Calculated properties

As5P3 (#156), +2% uniaxial strain along [11-20] by HSE06+D3(BJ) → cell volume per atom 21.2 Å^3/atom
Ir4Pd2InGa5 (I4/mmm) by HSE06 hybrid DFT → cell volume per atom 14.6 Å^3/atom
Fe2BiSbO8 (Immm), +0.8% uniaxial strain along [100] by r²SCAN+rVV10 → cell volume per atom 11.5 Å^3/atom
AlIrTaLi (#216) by r2SCAN meta-GGA → cell volume per atom 14.4 Å^3/atom
Ta2BaAs2O11 (#166) by GGA-PBEsol → cell volume per atom 15.5 Å^3/atom
HgSbP (Cm) by optB88-vdW → cell volume per atom 30.4 Å^3/atom
Sr2KO6I (#148) by r²SCAN+D4 → cell volume per atom 15.3 Å^3/atom
VB2 (#166), -1.6% uniaxial strain along [0001] by r2SCAN meta-GGA → cell volume per atom 8.2 Å^3/atom; vs measured: unstrained VB2 (P6/mmm): volume 7.93 Å³/atom (295 K, diffraction)
Ir4NiAu (P4/mmm) by HISS → cell volume per atom 13.9 Å^3/atom
V2Cu (Fmmm) by GGA-PBEsol → cell volume per atom 12.4 Å^3/atom
wolframite-type VInO4 (#13), -1.5% biaxial strain in the (001) plane by BEEF-vdW → cell volume per atom 11.3 Å^3/atom; vs measured: unstrained VInO4 (Cmcm): volume 13.53 Å³/atom (diffraction)
Hg6MgSe6Te (#160) by PET-OMat-S+D3(BJ) (machine-learned potential) → cell volume per atom 29.9 Å^3/atom
SrCaO2 (I41/amd), -1.5% uniaxial strain along [110] by r²SCAN+D3(BJ)-ATM → cell volume per atom 15.2 Å^3/atom
Ga2Fe2Ge (#164) by SevenNet-0 (machine-learned potential) (remark: not the ground state) → cell volume per atom 14.2 Å^3/atom
AlGaN2 (#59), at 8 GPa by PET-MAD-S 1.6 (machine-learned potential) → cell volume per atom 8.5 Å^3/atom
B2 InPd, +1.6% uniaxial strain along [110] by SevenNet-l3i5 (machine-learned potential) → cell volume per atom 18.1 Å^3/atom
3R-MoTe2 by r²SCAN+rVV10 → cell volume per atom 25.9 Å^3/atom; vs measured: MoTe2 (P63/mmc): volume 24.96 Å³/atom (diffraction)
RuO4 (#15), at 3 GPa by HSE06+D3 → cell volume per atom 13.8 Å^3/atom
AgLi4Cl5 (#160), -1% uniaxial strain along [1-100] by PET-MAD-S 1.6 (machine-learned potential) → cell volume per atom 21.6 Å^3/atom
KCN (#9) by DFT-LDA → cell volume per atom 20.6 Å^3/atom
NiV3Ti2 (#166) by TM → cell volume per atom 14.1 Å^3/atom
ZnCdMgSe3 (#44) by PBEsol+D3(BJ) → cell volume per atom 24.7 Å^3/atom
CuAgCl6 (#148) by HSE06 hybrid DFT → cell volume per atom 23.2 Å^3/atom
CaGe3S4 (#6), -2.4% biaxial strain in the (010) plane by DFT-LDA (remark: doubtful: the cells may differ in a second way, such as a distortion that only some of them made, so their differences needn't come from the stated change) → cell volume per atom 18.9 Å^3/atom
KFrBr2 (#166) by PET-MAD-S 1.6 (machine-learned potential) → cell volume per atom 43.8 Å^3/atom
ZnTe (#136) by GGA-PBEsol → cell volume per atom 29.3 Å^3/atom; vs measured: ZnTe (F-43m): volume 28.22 Å³/atom (diffraction)
AlGaInP3 (#9) by r2SCAN meta-GGA → cell volume per atom 22.0 Å^3/atom
HgZn3SeTe3 (P3m1) by PET-OMat-S (machine-learned potential) → cell volume per atom 29.8 Å^3/atom
CdBaS2O8 (#148) by SCAN+rVV10 → cell volume per atom 13.2 Å^3/atom
zinc-blende GaSb (F-43m) by HSE06 hybrid DFT → cell volume per atom 28.9 Å^3/atom
HP3-SiS2 by GGA-PBEsol → cell volume per atom 21.7 Å^3/atom; vs measured: volume 21.34 Å³/atom (diffraction)
RbCsBr2 (#187), 3 + 3 superlattice by GGA-PBEsol → cell volume per atom 42.9 Å^3/atom